{"formula": "Ti2SnMoS8", "sg": "Pmm2", "xc": "PBEsol+DMFT", "largest lasting moment of a d shell in the paramagnet [μB]": 0.245, "largest instantaneous moment of a d shell [μB]": 1.775, "mass enhancement of the quasiparticles": 1.171}
{"formula": "Hf4ZrMn5", "sg": "P4/mmm", "case": "spins ferromagnetic", "xc": "GGA-PBEsol", "remark": "doubtful: the run may have ended in a false, metastable or unconverged electronic or spin state", "net magnetic moment [μB per atom]": 0.2}
{"formula": "Co2In2Cu", "sg": "R3m", "case": "on the lattice of Co2Ag2Cu", "xc": "vdW-DF2", "density of states within about 0.2 eV of the Fermi level [states/eV per atom]": 1.022, "spin polarisation near the Fermi level [%]": -42.30, "largest spin moment on one atom [μB]": 1.219}
{"formula": "C5H5BO4", "sg": "P21/c", "case": "+1.2% biaxial strain in the (001) plane", "xc": "r2SCAN+D3(BJ)-ATM", "mean electron effective mass [electron masses]": 5.73}
{"formula": "Y2SiO5", "sg": "Pnma", "experiment": "Y2SiO5 (C2/c): volume 13.32 Å³/atom (diffraction)", "xc": "GGA-PBEsol", "volume [Å³ per atom]": 15}
{"formula": "Y2NiZn", "sg": "P4/mmm", "xc": "HSE", "elastic constant C13 [GPa]": 49.18, "elastic constant C33 [GPa]": 110.4, "elastic constant C44 [GPa]": 28.29, "Poisson's ratio (Hill average)": 0.303, "longitudinal speed of sound in a polycrystal [km/s]": 4.412, "transverse speed of sound in a polycrystal [km/s]": 2.345}
{"formula": "Zn8S5Se2Te", "sg": "P3m1, No. 156", "case": "ε_biax = +0.75% in the (0001) plane", "xc": "HSE", "onset of strong absorption (10 per μm) [eV]": 3.880, "reflectance at 589 nm [%]": 18.77, "refractive index at 589 nm": 2.529, "extinction coefficient at 589 nm": 0.010, "refractive index at 193 nm": 3.063, "extinction coefficient at 193 nm": 1.905}
{"formula": "Mn4Pt2CuAu", "sg": "C222, No. 21", "xc": "HSE", "formation energy [eV per atom]": -0.5}
{"formula": "niobium monoselenide", "sg": "P-6m2, No. 187", "xc": "PBEsol+DMFT", "calculated band gap [eV]": 0.0}
{"formula": "Li3CeSb2", "sg": "P-3m1, No. 164", "case": "shear strain of +1.2% between the [11-20] and [1-100] directions", "xc": "B1WC", "net magnetic moment [μB per atom]": 0.2}
{"formula": "triclinic magnesium pyrovanadate", "xc": "GGA-PBEsol", "mean electron effective mass [electron masses]": 5.25}
{"formula": "Pd5Al3", "sg": "Cmmm, No. 65", "xc": "mBEEF", "density of states within about 0.4 eV of the Fermi level [states/eV per atom]": 0.307}
{"formula": "2H-LiTaS2", "case": "ε = -1.5% along [1-100], all other strain components zero", "xc": "HSE06@PBE", "calculated band gap [eV]": 1.1}
{"formula": "Hf3Sn", "sg": "Pm-3m, No. 221", "xc": "MACE-MPA-0 (machine-learned potential)", "bulk modulus [GPa]": 126}
{"formula": "zirconium germanate", "sg": "P4/nbm, No. 125", "xc": "DSH", "calculated band gap [eV]": 6.6}
{"formula": "NaAg2YCl6", "sg": "R3", "xc": "GGA-PBEsol", "calculated band gap [eV]": 2.6}